Task: estimate the DFT (LDA) result for MgPbSnSe3(11-20) (space group P3m1, No. 156) (film 10.3 angstroms in thickness).
Answer: electron affinity χ 4.14 eV

Q: What does hybrid DFT (HSE06) give for the neutral point defect V_In (11-fold site) in Co2In3 (space group P-3m1, No. 164) (calculated in a cell of 30 atoms) (remark: doubtful)?
A: The net spin magnetic moment per cell is 19.19 Bohr magnetons.

Task: estimate the hybrid DFT (HSE06) result for V4WRu (space group P4/mmm, No. 123) (remark: doubtful: it includes the strain energy of another functional's geometry).
Answer: E_f -0.30 eV per atom

Q: What does r²SCAN+D3(BJ) give for a sheet of TiSn2S6 (space group R-3) (2 layers) (remark: doubtful: the cells may differ in a second way, such as a distortion that only some of them made, so their differences needn't come from the stated change)?
A: The energy of cleavage is 0.30 J m-2.

Q: What does DFT (r2SCAN) give for the point defect Sb_P in BaGaP2O8 (space group P-3, No. 147) (sublattice concentration 1/6)?
A: The N(E) within ~0.4 eV of EF is 0.682 states/eV per atom.

Task: estimate the DFT-PBEsol result for the neutral point defect V_P (next to 2 Al and 2 In) in In2Al3P5 (space group I-4m2, No. 119) (30-atom cell, chemical potentials of the pure elements).
Answer: formation energy 3.18 eV

Q: What does TASK give for Ir2Si (space group Pnma)?
A: The N(E) within ~0.4 eV of EF is 0.422 states/eV per atom.

Task: estimate the hybrid DFT (HSE06) result for K2AlH5 (space group P4/mmm, No. 123).
Answer: lattice constant a 5.854 Å and unit-cell parameter c 3.629 Å

Task: estimate the r²SCAN+rVV10 result for MgPd3P(010) (space group P21/m, No. 11) (film 3.9 angstroms in thickness).
Answer: specific surface energy 1.21 J m-2

Task: estimate the r²SCAN+SOC result for Si substituting for Al in Zn7Al (space group Fm-3m) (1 in 4) (remark: doubtful).
Answer: energy of substitution 0.76 eV

Q: What does hybrid DFT (HSE06) give for an isolated sheet of CrSiTe3 (space group R-3, No. 148) (2 monolayers)?
A: The theoretical band gap is 0.93 eV.
As measured, bulk CrSiTe3 (layered rhombohedral R-3) has a band gap of 0.4 eV (single crystal, 300 K, UV-visible absorption).

Q: What does DFT (r2SCAN) give for InCr4CoSe8 (space group I-4m2, No. 119)?
A: The N(E) within ~0.4 eV of EF is 0.285 states/eV per atom, the near-EF spin polarization is 88.79 % and the largest single-site spin moment (m_max) is 3.164 Bohr magnetons.

Task: estimate the DFT (r2SCAN) result for the neutral point defect Pt_V in Hf2V3Pt (space group R-3m, No. 166) (calculated in a cell of 24 atoms).
Answer: avg. 1NN radial relaxation around the defect (+ outward, − inward) 0.053 Å and max. displacement of host atoms 0.078 Å

Q: What does r²SCAN+rVV10 give for the point defect Nb_Sc in Sc2Mn2CSi2 (space group I4/mmm, No. 139) (sublattice concentration 1/10) (remark: doubtful: it includes the strain energy of another functional's geometry)?
A: The energy of substitution is 0.31 eV.

Task: estimate the MVS result for Ni3In (space group P63/mmc, No. 194).
Answer: N(E) within ~0.4 eV of EF 0.957 states/eV per atom, near-EF spin polarization -57.61 % and largest single-site spin moment (m_max) 0.348 Bohr magnetons

Task: estimate the DFT (r2SCAN) result for Sc2SnN(11-20) (space group R-3m, No. 166) (film 6.5 angstroms in thickness).
Answer: specific surface energy 1.51 J m-2